First-principles data

According to PBE+D3(BJ), 4H-CdI2 (P63mc) has a calculated VBM–CBM gap of 2.16 eV. Experimentally, it has a band gap of 3.47 eV (an indirect gap, at an unstated temperature, from the absorption edge).